First-principles data

When WMoS2Se2 [P-6m2] (-1.5% biaxial strain in the (0001) plane) is calculated with PET-OMAD-S+D3(BJ) (machine-learned potential), the volume is 17.2 Å³ per atom. Experiment gives BiTaO4 (Pnna) a volume of 13.72 Å³/atom (diffraction). We ran DFT (PBEsol) on BiTaO4 [Cmmm] and found that its volume is 14.1 Å³ per atom. When In2SeS [P-3m1] (-3% biaxial strain in the (0001) plane) is calculated with PET-OMAD-S+D3(BJ) (machine-learned potential), the energy relative to the unstrained cell is 13.76 meV/atom and the mean in-plane stress, positive in tension is -2.986 GPa. When MgHg2STe2 [P3m1] is calculated with WC (remark: doubtful: it includes the strain energy of another functional's geometry), the formation energy is -0.38 eV per atom. When Si (phase not stated) is measured, the Debye temperature is 645 K (low-temperature value). When silicon-XII is calculated with DFT (PBEsol) (remark: doubtful), the elastic Debye temperature is 624.8 K. When Ba2Hf2N3F3 [P4mm] is calculated with DFT (PBE), the density is 6.938 g/cm³, the mean distance to the nearest neighbour is 2.238 Å, the lattice constant a is 4.262 Å, the lattice constant c is 9.625 Å and the mean distance from the Hf site to its first shell of neighbours is 2.122 Å. In the lab, MgSiO3 (Pbca) shows a volume of 10.43 Å³/atom (diffraction). When magnesium metasilicate [Cm] is calculated with rigid-ion Morse (force field) (remark: doubtful: it relaxed to a cell whose proportions differ from the given one's by over 8%), the volume is 10.1 Å³ per atom. When NaLa4MnO8 [Cmmm] is calculated with r2SCAN meta-GGA, the magnetic moment is 0.00 μB per atom. We ran PW91 on Na2Re2AsP [P4mm] and found that its density of states within about 0.2 eV of the Fermi level is 0.509 states/eV per atom. We ran WC on rhombohedral germanium telluride and found that its calculated smallest direct gap is 0.572 eV. When TaVMo2O11 [R3m] is calculated with DFT (PBE), the calculated band gap is 1.29 eV. We ran DFT (PBEsol) on Cu2AuAg [Pmm2] ((001) biaxial strain, ε = +0.5%) and found that its volume is 14.4 Å³ per atom. We ran DFT (PBEsol) on Li4BaMgSi2 [Pmm2] ((100) biaxial strain, ε = -3.6%) and found that its lattice constant a is 4.554 Å, its lattice constant b is 6.030 Å, its lattice constant c is 5.631 Å, its density is 2.637 g/cm³, its mean distance to the nearest neighbour is 2.667 Å and its shortest distance from Mg to its first shell of neighbours is 2.887 Å. When CeCu2SiGe [I4mm] ((100) biaxial strain, ε = -1.6%) is calculated with DFT (PBEsol) (remark: doubtful), the density of states within about 0.2 eV of the Fermi level is 0.969 states/eV per atom and the energy relative to the unstrained cell is 6.188 meV/atom. We ran PET-OMAD-S (machine-learned potential) on Sc3InAl2N6 [P3m1] (at 2 gigapascals) and found that its volume is 10.3 Å³ per atom. When potassium antimonide [P6_3/mmc] (at 4 gigapascals) is calculated with r2SCAN meta-GGA (remark: doubtful), the hole mass (harmonic mean over directions) is 1.357 m_e. We ran r2SCAN meta-GGA on TiSiO4 [P-3m1] (at 8 GPa) and found that its volume is 19.0 Å³ per atom. We ran PW91 on Mg2ScV [Pmmm] (FM state) and found that its density of states within about 0.4 eV of the Fermi level is 0.940 states/eV per atom, its spin polarisation near the Fermi level is 5.37 % and its largest spin moment on one atom is 2.204 μB. We ran r2SCAN meta-GGA on AgScF4 [R-3m] (constrained to the NaScF4 lattice) and found that its mean distance to the nearest neighbour is 2.110 Å and its mean distance from the Ag site to its 8 nearest neighbours is 2.437 Å. When MoIr [P-6m2] is calculated with PW91, the density of states within about 0.2 eV of the Fermi level is 0.807 states/eV per atom and the mean Fermi velocity is 5.643 10⁵ m/s. When In4GaAs2Sb3 [R3m] (+3% biaxial strain in the (001) plane, other dimensions held) is calculated with DFT (PBE), the mean distance to the nearest neighbour is 2.770 Å, the shortest distance from Sb to its first shell of neighbours is 2.735 Å and the longest distance from Sb to its first shell of neighbours is 2.901 Å. We ran DFT (PBE) on HfZrSnGeO8 [Pm] (ε_[001] = -1.5%, uniaxial) and found that its hole mass (harmonic mean over directions) is 1.814 m_e. When MoHg6 [Fm-3m] is calculated with DFT (PBEsol), the volume is 21.7 Å³ per atom. We ran PET-OMAD-S (machine-learned potential) on Zr4AlInN2 [P-6m2] and found that its elastic constant C44 is 86.02 GPa, its Poisson's ratio (Hill average) is 0.246, its longitudinal speed of sound in a polycrystal is 5.954 km/s, its transverse speed of sound in a polycrystal is 3.457 km/s and its elastic Debye temperature is 448.1 K.